monolayer MoS2, after adsorbing 11.5 F per nm², removal of one surface atom as MoF6(g), 1.40 nm² cell by HSE06//r²SCAN+rVV10 (remark: not checked against measurements; a rebuilt layer, which a real surface needn't reach; an upper bound; its electronic state is in doubt) => lowest removal energy found among the sites, with any ligands supplied by the surface 2.13 eV
L12 NbRu$_{3}$ by DFT-PBEsol => lattice parameter a 3.852 Å
Si–N bond-breaking reaction between HF and Si(NH$_{2}$)$_{2}$F-NHSiH$_{3}$ (silicon nitride in the cluster approximation) under aqueous conditions, 4 further explicit waters, etchant at 1 mol/L, associative path by LC-ωPBE-D3(BJ)/SMD//B3LYP-D4 (remark: this method missed its lab check; in ωB97M-V/SMD it lies below a neighboring minimum, so is no barrier from that side) => Gibbs free energy change at 25 °C from the separated reactants to transition state 4 (H-transfer step) -48.6 kJ/mol
isolated system of one neutral titanium atom and one neutral iridium atom, lowest electronic state found, spin-unrestricted by scalar-relativistic r²SCAN => number of spin-up minus spin-down electrons with the atoms 0.3 Å apart 5, number of spin-up minus spin-down electrons with the atoms 0.35 Å apart 1, number of spin-up minus spin-down electrons with the atoms 0.4 Å apart 1, number of spin-up minus spin-down electrons with the atoms 0.45 Å apart 3, number of spin-up minus spin-down electrons with the atoms 0.5 Å apart 3, number of spin-up minus spin-down electrons with the atoms 0.6 Å apart 3
silicon (Si) [Fd-3m, cubic], Cl interstitial at the 90° Shockley partial dislocation, Burgers vector 1/6⟨112⟩, line along ⟨110⟩, glide plane (111), core structure: glide set, with the double-period reconstruction, one defect per 15.4 Å of line by DFT-r2SCAN => nearest-neighbour distance of Cl in the bulk, charge state +1 2.14 Å, net charge on the chlorine atom from Löwdin population analysis, for the bulk defect with total charge +1 0.00 e
wurtzite AlN doped with 41.7% Er on the cation sites, stress-free, one quasi-random Al28Er20N48 cell, single domain by DFT (LDA) (remark: not checked against measurements) => C11 245 GPa, C12 135 GPa, C13 131 GPa, C33 192 GPa, C44 74 GPa
CH$_{3}$CH(ads) → CH$_{3}$C(ads) + H(ads) on ε-TaN(10-11) (N termination) by RPBE//rev-vdW-DF2 => barrier height from the adsorbed reactant to the transition state 0.41 eV
dried non-crystalline SiO$_{2}$ with strained, surface-exposed Si and free OH at an areal density of 1.4 nm⁻², surface Si atom (bonded to 3 O, and to F of the adsorbate; 1.3 Å below the adsorbate-free surface's top heavy atom; one of 2 alike) beside reacted ClF3 (split into ClFO (with O from the slab, with no bond to the surface) and 2 × F (on Si)), coverage 0.69 per nm² by r²SCAN+rVV10 (remark: one small patch, and a learned potential made the glass; the surface is metastable, as it has a lower form; other products may be lower) => distance from Si to its nearest bonded O neighbour 1.62 Å, largest bond length d(Si–O) 1.65 Å, length of the Si-F bond to the adsorbed species 1.57 Å
pristine Ru(0001), surface Ru atom (bonded to H and 9 Ru; level with the adsorbate-free surface's top heavy atom; one of 2 alike) beside reacted SiH2(NEt2)2 (split into C8H20N2Si (on Ru) and 2 × H (on Ru)), coverage 0.63 per nm² by r²SCAN on r²SCAN+rVV10 geometries (remark: other products may be lower) => ground-state partial charge on Ru from Bader analysis 0.02 e, Ru Bader charge (core-hole state, incl. hole charge) -0.26 e
gas-phase reaction SrI2 → SrI + I by ωB97M(2)//PBE0-D3(BJ) (remark: not checked against measurements) => reaction enthalpy for bond cleavage at 298 K 342.2 kJ/mol
gas-phase dissociation Rh(C5Me5)(cod)⁺ → Rh(C5Me5) + cod⁺, cod: 1,5-cyclooctadiene by ωB97M-V//ωB97X-D3(BJ) (remark: not checked against measurements; the double hybrid and the other functionals disagree) => E$_{diss}$ at 0 K 6.19 eV
CH$_{3}$N(CH$_{2}$)CHCHN(CH$_{2}$)CH$_{2}$(ads) → CH$_{3}$N(CH)CHCHN(CH$_{2}$)CH$_{2}$(ads) + H(ads) on Ni-terminated δ-Ni$_{2}$Si(100) (axes b < a < c) by RPBE//rev-vdW-DF2 => barrier height from the adsorbed reactant to the transition state 1.02 eV
dissociation of adsorbed CH$_{2}$CC into adsorbed CHCC and H on Mo(321) by RPBE//rev-vdW-DF2 (remark: not checked against measurements) => reaction energy at infinite separation of the adsorbed species -0.51 eV
aqueous SiF2-NH in the ring SiF2NH(SiH2NH)2, before any attack on the bond shown by the dash by ωB97M-V/SMD//B3LYP-D4 => Wiberg bond index (WBI) for the Si-N bond to the departing group 0.83, IAO-derived charge of the silicon center 1.97 e, leaving N atom charge (IAO) -1.22 e, HOMO energy -9.753 eV, LUMO energy (may be a diffuse state) 0.739 eV
hydroxylated wurtzite ZnO(0001), with 5.6 bridging OH per nm², In atom (in C2H6In; bonded to 2 C, and to 2 O of the surface) of the adsorbed product of the step O-H* + InMe3 → O-InMe2* + CH4, coverage 0.92 per nm² by r²SCAN ΔSCF on r²SCAN+rVV10 geometries (remark: not checked against measurements; the slab has an unscreened polarization field; the product may have lower forms) => BE(In 3d5/2) − BE(In 3d5/2, In bonded to 3 C in gaseous InMe3) -3.15 eV, initial-state part of the In 3d5/2 shift (relative to In bonded to 3 C in gaseous InMe3) -1.94 eV, final-state (screening) part of the In 3d5/2 shift (relative to In bonded to 3 C in gaseous InMe3) -1.21 eV
SiCl$_{2}$I⁻ + H dissociation channel of electron attachment to an isolated SiHCl$_{2}$I molecule by r²SCAN-D4//ωB97X-D3(BJ) (remark: not checked against measurements) => thermodynamic threshold (T = 0 K) 0.69 eV
sinoite (disilicon dinitride oxide), Zn$_{\mathrm{Si}}$ center, in its lowest form at each charge by DFT-r2SCAN (remark: the supercell may bias an open shell's anisotropy; not checked against measurements) => minimum principal component of the elastic dipole tensor for q = 0 (positive = expansive) 2.6 eV, intermediate principal elastic dipole component, charge 0 (sign convention: positive = expansive) 8.7 eV, elastic dipole tensor, max. principal value (q = 0, > 0 for expansion) 9.9 eV
reaction Nb(NH$_{2}$)$_{4}$(g) + e⁻ → Nb(NH$_{2}$)$_{3}$(g) + NH$_{2}$⁻(g) by B2GP-PLYP-D3(BJ)//ωB97X-D3(BJ) (remark: not checked against measurements) => thermodynamic threshold (T = 0 K) 3.35 eV
SrPb [Cmcm, orthorhombic], axes c < a < b by DFT-PBEsol => lattice parameter a 5.031 Å, unit-cell edge length b 12.192 Å, cell length c 4.615 Å [measured: a = 5.018, b = 12.23, c = 4.648 Å (diffraction, on the paper's own axes)]
monoclinic gallium oxide, C$_{\mathrm{O}}$ center, on the O site with 3 Ga neighbours at a mean 1.87 Å, net spin 0 μB at charge 0 and 1 μB at charge -1 by DFT-HSE06 (remark: one vibration describes it poorly; from an extrapolated curve; such values missed their lab check) => HR factor, q = -1, starting at the q = 0 geometry 72
gaseous NiOCl, name: chlorooxonickel by ωB97X-D3(BJ) => Hirshfeld charge on Ni 0.49 e, Hirshfeld charge on O -0.21 e, Hirshfeld charge on Cl -0.27 e, Hirshfeld spin density on Ni 1.75, Hirshfeld spin density on O 1.15, Hirshfeld spin density on Cl 0.11
a parallel bilayer of MoSe2 in AbA BcB stacking, sites lettered from the bottom, anions in capitals, doped by two symmetric gates, carriers at 300 K, atoms held fixed by DFT (LDA) (remark: not checked against measurements) => proportion of carriers residing in layer 1 from the bottom for a total sheet electron density of 0.3×10¹³ cm⁻² 0.59, proportion of carriers residing in layer 2 from the bottom for a total sheet electron density of 0.3×10¹³ cm⁻² 0.41, proportion of carriers residing in layer 1 from the bottom for a total sheet electron density of 1×10¹³ cm⁻² 0.58, proportion of carriers residing in layer 2 from the bottom for a total sheet electron density of 1×10¹³ cm⁻² 0.42, proportion of carriers residing in layer 1 from the bottom for a total sheet electron density of 3×10¹³ cm⁻² 0.57, proportion of carriers residing in layer 2 from the bottom for a total sheet electron density of 3×10¹³ cm⁻² 0.43
amorphous InGaZnO$_{4}$ with a low mass density of 5.53 g cm⁻³, O atom (bonded to 1 In, 1 Ga and 2 Zn at 1.84 to 2.23 Å), defect-free, quenched sample 4 by HSE06 on r²SCAN geometries (remark: such values missed their lab check; a learned potential made the glass) => C_Q(¹⁷O) -3.16 MHz
pristine Ir(111), C atom (bonded to H, 2 C and Ir; one of 6 alike) of intact adsorbed (1,3-cyclohexadiene)(methylcyclopentadienyl)iridium, coverage 0.98 per nm² by RPBE ΔSCF on r²SCAN+rVV10 geometries (remark: not checked against measurements; partly dissociated, with a bond stretched by over 18%) => core-level C 1s binding-energy shift (relative to C bonded to H, 2 C and Ir in gaseous Ir(MeCp)(chd), 1.44, 1.52 and 2.13 Å from its heavy neighbours, after adding the adsorbate-free surface's work function) 0.43 eV